Task: estimate the HSE06 result for CaTiO3 (calcium titanium oxide) (space group R3c).
Answer: calculated E_gap 4.2 eV
Experimentally, CaTiO3 (perovskite) has a band gap of 3.5 eV (approximate value).

Task: estimate the HSE06 result for HgPbSe2 (space group P-4m2) (+2% biaxial strain in the (110) plane).
Answer: calculated E_gap 0.7 eV

Q: What does HSE06+D3(BJ) give for Al2SSe2 (space group Imm2)?
A: The calculated E_gap is 3.2 eV.

Task: estimate the HISS result for ordered LiTe0.5S1.5 (space group Cc).
Answer: calculated E_gap 2.4 eV
Experiment gives LiTe0.5S1.5 (P21/c) a band gap of 1.95 eV (powder, diffuse reflectance).

Task: estimate the r2SCAN result for ordered Ba0.5Ca0.5MgIn (space group P-3m1).
Answer: calculated E_gap 0.0 eV

Task: estimate the DD-RSH-CAM result for SrPbMo2O8 (space group I-4).
Answer: calculated E_gap 5.2 eV

Task: estimate the DD-r2SCANH result for Rb2ZnO2 (space group I4/mmm).
Answer: calculated E_gap 5.0 eV

Q: What does HSE06 give for TlAuI2 (space group C2/m) (+1% uniaxial strain along [001])?
A: The calculated E_gap is 2.5 eV.

Q: What does BEEF-vdW give for B3N2P (space group P3m1) (remark: doubtful: the gap is so narrow that the bands may be crossed or inverted)?
A: The calculated E_gap is 0.1 eV.

Task: estimate the PBEsol result for CuTaAl6 (space group P4/mmm) (on the lattice of TiTaAl6).
Answer: calculated E_gap 0.0 eV

Q: What does PBEsol give for ordered AgI0.5Cl0.5 (space group P4/mmm)?
A: The calculated E_gap is 0.2 eV.

Task: estimate the HISS result for HfZr5N6 (space group P-6m2).
Answer: calculated E_gap 0.0 eV

Task: estimate the r2SCAN result for ordered MgS0.5Se0.25Te0.25 (space group P4mm).
Answer: calculated E_gap 1.7 eV

Task: estimate the LDA result for Sn2PtS3Se3 (space group Cm) (at 2 GPa).
Answer: calculated E_gap 0.6 eV

Task: estimate the GW (G0W0@r2SCAN) result for CsCl-type magnesia.
Answer: calculated E_gap 4.9 eV
Experiment gives MgO (rock-salt, Fm-3m) a band gap of 7.8 eV (approximate).

Q: What does PBEsol give for ordered Mg0.75Zn0.25O (space group P-6m2) (at 1.5 GPa)?
A: The calculated E_gap is 2.4 eV.

Task: estimate the DD-RSH-CAM result for MgLa2ZrO6 (space group R3).
Answer: calculated E_gap 7.5 eV

Q: What does HSE06 give for HgHfCl6 (space group R-3) (+4.5% uniaxial strain along [0001], other dimensions held)?
A: The calculated E_gap is 3.3 eV.

Task: estimate the HSE06 result for CaWO4 (calcium tungsten oxide) (space group P2/c).
Answer: calculated E_gap 5.0 eV

Task: estimate the HSE06+D3(BJ) result for Y3AlHf2N4 (space group Cm).
Answer: calculated E_gap 0.0 eV

Task: estimate the HSE06 result for Sr2CP2ClBr (space group Cm).
Answer: calculated E_gap 2.2 eV

Q: What does mBEEF give for KCoTe2 (space group R3m) (on the lattice of KCoSe2)?
A: The calculated E_gap is 0.0 eV.

Q: What does HISS give for RhPtNiAl3 (space group P3m1) (-4.5% biaxial strain in the (0001) plane, other dimensions held)?
A: The calculated E_gap is 0.0 eV.

Q: What does HSE06 give for Cs2NaAlH6 (space group Fm-3m)?
A: The calculated E_gap is 3.2 eV.

Q: What does MS1 give for RhMg (space group R-3m)?
A: The calculated E_gap is 0.0 eV.

Task: estimate the revPBE0 result for BaCu2GeS4 (space group P3121) (+1.6% biaxial strain in the (0001) plane).
Answer: calculated E_gap 3.1 eV
When unstrained BaCu2GeS4 (P3121) is measured, the band gap is 2.49 eV (UV-vis diffuse reflectance).

Task: estimate the HISS+SOC result for ordered BaSe0.25Te0.75 (space group Pmmm).
Answer: calculated E_gap 2.3 eV

Task: estimate the PBEsol+DMFT result for ordered Zr0.5Ti0.5F2 (space group Pm).
Answer: calculated E_gap 0.9 eV

Task: estimate the PBEsol result for La2AgAuO6 (space group Pm).
Answer: calculated E_gap 1.2 eV

Q: What does HSE06 give for Ga2Al2BP5 (space group R3m) (+1.5% biaxial strain in the (10-10) plane)?
A: The calculated E_gap is 1.5 eV.

Task: estimate the GW (G0W0@PBE) result for Hf3SiC (space group Pm-3m).
Answer: calculated E_gap 0.0 eV

Q: What does MN12-SX give for ordered Ge0.25Si0.75 (space group Pmmn) (+3% biaxial strain in the (001) plane, other dimensions held)?
A: The calculated E_gap is 0.7 eV.